Simulation summary

hexagonal palladium(II) selenide (P6_3/mmc) was studied in r²SCAN, where its volume equals 18.4 Å³ per atom. In experiments on PdSe (P42/mbc), the volume is 19.50 Å³/atom (153 K, diffraction). Ag2Zn3Tl3 (R32) was studied in r2SCAN+SOC, where its volume equals 20.6 Å³ per atom. Within r²SCAN, MAX-phase Zr2InN is found to have a volume of 17.5 Å³ per atom. Ti2GaC (R3m) (+1% uniaxial strain along [1-100]) was studied in PBEsol, where its volume equals 13.4 Å³ per atom.